GGA-PBEsol predicts that a sheet of HfSn2SSe5 (-1.5% biaxial strain in its plane) has an E_vac − E_CBM of 5.49 eV.
SevenNet-0 (machine-learned potential) gives the hafnium titanium nitride Hf2Ti3N5 in C2/m, No. 12 (-0.8% biaxial strain in the (001) plane) an E(ε) − E(0) of 1.861 meV/atom and a mean in-plane normal stress in the tension-positive convention of -3.489 GPa.
DFT-LDA predicts that SnS in P4/nmm has a V/N of 23.2 Å3/atom. In experiments on SnS (Pnma), the volume is 24.54 Å³/atom (diffraction).
GGA-PBE predicts that a sheet of molybdenum rhenium sulfide MoReS4 has a unit-cell parameter a of 3.144 angstrom, a unit-cell parameter b of 5.564 angstrom, an avg. NN distance r_NN of 2.397 angstrom, a thickness t measured between outermost atomic centres of 3.266 angstrom, a minimum first-shell distance around Mo of 2.407 angstrom and a longest Mo bond length in the first coordination shell of 2.465 angstrom.
rev-vdW-DF2 gives Ge4S2SeTe in Pm, No. 6 (+2% biaxial strain in the (001) plane, other dimensions held) (remark: doubtful) a longest Te bond length in the first coordination shell of 3.451 angstrom.
PET-OMat-S (machine-learned potential) predicts that Ti2VC2N in I4mm, No. 107 has a formation enthalpy of -1.04 eV/atom.
LAK predicts that the magnesium mercury selenide Mg2Hg3Se5 in Imm2, No. 44 has a theoretical smallest valence-to-conduction band gap at the same k-point of 0.899 eV.
revPBE gives Sn5SSe2Te2 in Imm2, No. 44 (on the lattice of Ge5SSe2Te2) a theoretical band gap E_g of 0.00 eV.
GGA-PBE gives iridium a V/N of 14.5 Å3/atom. In the lab, Ir (Fm-3m) shows a volume of 14.15 Å³/atom (diffraction).
GGA-PBEsol gives the cesium lanthanum molybdenum oxide CsLaMoO5 in P4/nmm, No. 129 (at 3 GPa) (remark: doubtful) a directionally averaged hole effective mass (harmonic mean) of 2.721 mₑ.
GGA-PBEsol predicts that AlBN2 in R3m, No. 160 (+2% biaxial strain in the (0001) plane, other dimensions held) (remark: without LO-TO splitting) has a highest Γ-point phonon frequency of 1006 cm⁻¹.
HSE06+D3(BJ)-ATM gives zinc oxide a theoretical smallest valence-to-conduction band gap at the same k-point of 2.534 eV. As measured, it has a band gap of 3.2 eV (wurtzite).
MS2 predicts that a sheet of MgI2 (+1.6% uniaxial strain in its plane, at right angles to a shortest lattice vector) has a lowest q = 0 optical phonon frequency ν_opt (minus sign if imaginary) of 61.21 cm⁻¹.
r2SCAN meta-GGA gives Hf2ZrTiSi4 in Pm (+1.6% biaxial strain in the (010) plane) an average DOS within approximately ±0.2 eV of the Fermi level of 0.257 states/eV per atom, an E(ε) − E(0) of 7.534 meV/atom and a mean in-plane normal stress in the tension-positive convention of 4.386 GPa.
revPBE predicts that a sheet of ZrSn3S4Se4 (remark: doubtful) has an E_vac − E_CBM of 5.65 eV.
GGA-PBEsol gives HfZrTi2O8 in P2 (+0.5% uniaxial strain along [010]) a theoretical band gap E_g of 3.13 eV.
GGA-PBEsol gives intermetallic PtNiAl2 in Pmn2_1, No. 31 (-3% biaxial strain in the (100) plane) a V/N of 13.1 Å3/atom.
GGA-PBE predicts that Al3B5C in Amm2, No. 38 has a D_calc of 3.124 g/cm3, an avg. NN distance r_NN of 1.913 angstrom, a unit-cell parameter a of 3.503 angstrom, a unit-cell parameter b of 2.926 angstrom, a unit cell dimension c of 15.24 angstrom and an Al-site bond length averaged over the 12 nearest neighbours of 2.436 angstrom.
MACE-MPA-0 (machine-learned potential) gives the strontium hafnium titanium oxide Sr2HfTiO6 in Amm2, No. 38 a V/N of 13.4 Å3/atom.
DFT-LDA predicts that Ta2SSe3 in R3m, No. 160 (-1.5% biaxial strain in the (0001) plane) (remark: doubtful) has an average DOS within approximately ±0.4 eV of the Fermi level of 0.635 states/eV per atom.
RPBE+D3 predicts that Ga2AlBP4 in Pm, No. 6 has a V/N of 18.4 Å3/atom.
BLYP gives TeSe in Imma, No. 74 (remark: doubtful: it includes the strain energy of another functional's geometry) a total energy with respect to the P4/mmm-ordered phase of 3.047 meV/atom.
PET-OMAD-S+D3(BJ) (machine-learned potential) predicts that HfZrSSe3 in P3m1, No. 156 has a lowest q = 0 optical phonon frequency ν_opt (minus sign if imaginary) of 36.16 cm⁻¹.
GGA-PBE predicts that the bismuth copper indium oxide BiCu2InO4 in P2/m, No. 10 has a Bi-site bond length averaged over the 6 nearest neighbours of 2.399 angstrom.